According to DFT-r2SCAN, the (11-1) surface of beta-HfMo2O8 (C2/c) has a surface energy of 0.62 J m-2.
At the a learned potential, at 300 K with vibrations, on a structure that the potential relaxed and DFT didn't level, BaMn<sub>2</sub>O(PO<sub>4</sub>)<sub>2</sub> (C2) shows a MLIP atomic volume at 300 K with phonon contributions of 13.08 Å³/atom.
At the r2SCAN+rVV10 level, a wurtz-stannite Ag<sub>2</sub>HgGeS<sub>4</sub>(120) slab (remark: perhaps lowered by a distortion) shows a surface energy of 0.33 J m-2.
At the DFT-r2SCAN level, TiSn<sub>2</sub> (Fddd) shows a shear modulus G of 37 GPa and a Young's modulus of 95 GPa.
According to Boltzmann equation in the hybrid HSE06, Mg<sub>2</sub>GaSbN<sub>4</sub> (Pmn2<sub>1</sub>) has a κ<sub>C</sub>/(κ<sub>P</sub> + κ<sub>C</sub>) at 300 K (phonon BTE, HSE06) of 0.32 %, a max-to-min anisotropy ratio of the phonon thermal conductivity at 300 K from HSE06 BTE calculations of 1.53, a lowest directional lattice thermal conductivity at 300 K from the Boltzmann transport equation with HSE06 of 50.40 W m⁻¹ K⁻¹, a mode-averaged relative phonon linewidth ⟨Γ/ω⟩ (HSE06 + BTE, 300 K) of 0.43 %, a mean phonon thermal conductivity at 300 K from Boltzmann transport with the HSE06 hybrid functional of 63.40 W m⁻¹ K⁻¹ and an isotropically averaged κ<sub>ph</sub> for 20 nm grains at 300 K at the HSE06 level of 8.7 W m⁻¹ K⁻¹.
According to anisotropic Eliashberg theory in PBEsol, ZrNbB<sub>4</sub> (P6/mmm) has an anisotropic Eliashberg T<sub>c</sub> of 0.1 K.
According to r2SCANh, MnVO<sub>4</sub> (C2/c) has a calculated energy band gap of 2.13 eV.
According to DFT-HSE06, Cs<sub>2</sub>SrP<sub>2</sub>O<sub>7</sub> (C2/c) has a calculated smallest direct band-gap energy E<sub>g</sub>,dir of 6.87 eV.
At the r2SCAN+rVV10 level, the (0001) surface of Rb<sub>2</sub>S<sub>2</sub> (dirubidium disulfide) (P-62m) (remark: may be polar) shows a surface energy of 0.38 J m-2.
At the r2SCAN+rVV10 level, the (010) surface of CdBe2Se3 (Fdd2) shows a surface energy of 0.55 J m-2.
According to DFT-r2SCAN, Ag<sub>2</sub>BeSiTe<sub>4</sub> (I-4) has a lattice contribution to the thermal conductivity along a at 300 K (Boltzmann transport, r2SCAN functional) of 1.65 W m⁻¹ K⁻¹, a κ<sub>lat</sub>,b (300 K, BTE, r2SCAN) of 1.65 W m⁻¹ K⁻¹, a κ<sub>L</sub>,c(300 K) from DFT (r2SCAN) + phonon BTE of 1.39 W m⁻¹ K⁻¹, a Λ at κ<sub>cum</sub>/κ<sub>L</sub> = 0.5 (r2SCAN phonon BTE, 300 K) of 54.9 nm, a directionally averaged lattice thermal conductivity κ<sub>l</sub> at 300 K for a monoisotopic composition (Peierls–Boltzmann equation, r2SCAN) of 1.58 W m⁻¹ K⁻¹ and a 4ph scattering rate Γ<sub>4ph</sub> normalised by the total rate for heat-carrying modes at 300 K (BTE with r2SCAN force constants) of 20.4 %.
According to r2SCAN+rVV10, tetragonal TlInSe2 (I4/mcm) has a mass density of 7.11 g/cm³, an energy above the convex hull of competing phases of -41 meV/atom and a cohesive energy per atom of 3.27 eV per atom. Experiment gives it a density of 7.18 g/cm³ (tetragonal, single crystal, 293 K).
At the DFT-r2SCAN level, CaAgVO<sub>4</sub> (Pnma) (window: 120 400) shows a frequency of the most intense Raman mode in the 120–400 cm⁻¹ range of 388 cm^-1, a Raman scattering efficiency of the strongest peak in the 120–400 cm⁻¹ range of 256.4 10⁻⁹ per cm and steradian, a total Raman dS/dΩ (non-LO modes, 120–400 cm⁻¹) of 690.0 10⁻⁹ per cm and steradian, an area of the most intense Raman band in the 120–400 cm⁻¹ range as a percentage of the full-spectrum area of 14 % and an ω<sub>max</sub>(Γ) without LO-TO splitting of 896 cm^-1.
According to Boltzmann equation in r2SCAN, Er<sub>4</sub>O<sub>4</sub>S<sub>3</sub> (Amm2) has a fraction of the phonon thermal conductivity carried by interband tunneling at 300 K (r2SCAN BTE) of 3.42 %, a κ<sub>L</sub>,max/κ<sub>L</sub>,min at 300 K (r2SCAN, BTE) of 2.75, a worst-direction phonon thermal conductivity k<sub>ph</sub> at 300 K (Boltzmann transport, r2SCAN) of 3.56 W m⁻¹ K⁻¹, a mean phonon Γ/ω (r2SCAN, 300 K) of 1.4 % and an orientationally averaged κ<sub>lat</sub> at 300 K from r2SCAN of 7.03 W m⁻¹ K⁻¹.
According to r2SCAN+rVV10, zircon-type lanthanum orthovanadate has a volume per atom of 15.1 Å³/atom. In the lab, LaVO4 (P21/c) shows a volume of 13.90 Å³/atom (293 K, diffraction).
According to DFT-r2SCAN, Ag<sub>2</sub>MgSnS<sub>4</sub> (P-42m) has a shear modulus G of 15 GPa and a Young's modulus of 42 GPa.
According to DFT-r2SCAN, an Y<sub>2</sub>Ni<sub>2</sub>Ga(011) slab (Immm) (spin polarization neglected) has a work function Φ of 2.90 eV.
According to r2SCAN+U, an InMoO<sub>3</sub>(011) slab (P-1) has a surface energy of 0.76 J m-2.
At the r2SCAN with the gap of HSE06, with independent particles level, Ag<sub>3</sub>AsS<sub>4</sub> (silver tetrathioarsenate) (Pmn2<sub>1</sub>) shows a max. principal RI (λ = 1550 nm) of 2.69.
At the DFT-r2SCAN level, ScRu3Al2 (P-3m1) shows a magnetization M of 0.00 μ_B/atom.
According to an independent-particle absorption spectrum (r2SCAN+U, shifted to HSE06's gap), CuFeO<sub>3</sub> (R-3) (gap: HSE06, wavelength: 589, thickness: 500) has a calculated absorption onset relative to the band gap of 0.09 eV, a real part of the complex refractive index at 589 nm of 4.08 and a birefringence at a wavelength of 589 nm of 0.307.
According to full matrix elements in PBEsol, on HSE06's bands, InS (indium(II) sulfide) (P6<sub>3</sub>/mmc) has a hole mobility μ<sub>h</sub> (full matrix elements) of 77 cm² V⁻¹ s⁻¹.
According to r2SCAN's bands fitted to HSE06's (with spin-orbit coupling), Al<sub>4</sub>C<sub>2</sub>SeS (I-4) has a SOC-included HSE06 gap of the input bands of 2.24 eV.
At the r2SCAN+rVV10 level, NdW<sub>6</sub>Te<sub>8</sub> (R-3) shows a formation energy from the elements of -0.23 eV per atom.
At the DFT-r2SCAN level, a Sc<sub>3</sub>ZrO(10-17) slab (R3m) shows a surface energy of 1.42 J m-2.
At the HSE06+D3 level, Sr<sub>2</sub>In<sub>2</sub>SeS<sub>4</sub> (P-3m1) shows a volume per atom of 26.6 Å³/atom.
According to r2SCAN+rVV10, NaMn<sub>3</sub>I<sub>8</sub> (R-3m) has a Λ at κ<sub>cum</sub>/κ<sub>L</sub> = 0.5 (r2SCAN phonon BTE, 300 K) of 11.9 nm and a 4ph scattering rate Γ<sub>4ph</sub> normalised by the total rate for heat-carrying modes at 300 K (BTE with r2SCAN force constants) of 9.3 %.
At the r2SCAN+rVV10 level, Hg<sub>5</sub>TeS<sub>4</sub> (P3m1) shows a volume per atom of 27.3 Å³/atom.
At the DFT-r2SCAN level, CuHgInTe3 (Cm) shows a formation energy from the elements of -0.31 eV per atom.
At the r2SCAN+U level, Fe<sub>9</sub>Ti<sub>7</sub>O<sub>24</sub> (P1) shows a formation energy from the elements of -2.47 eV per atom.
According to DFT-r2SCAN, VCo (Fd-3m) has a mass density of 7.72 g/cm³, an energy above the convex hull of competing phases of 179 meV/atom, a cohesive energy per atom of 4.68 eV per atom and a density of states at the Fermi level of 1.03 per eV per atom.
According to DFT-r2SCAN, CaB2C2 (I4/mcm) has a r2SCAN electron-phonon coupling constant λ at a doping of 0.05 holes per atom of 0.841, a r2SCAN ω<sub>ln</sub> for hole doping of 0.05 per atom of 59.0 meV, a superconducting critical temperature T<sub>c</sub> at a hole doping of 0.05 per atom (anisotropic theory, r2SCAN) of 74.3 K and a r2SCAN T<sub>c</sub> for p-type doping of 0.05 holes per atom of 34.4 K.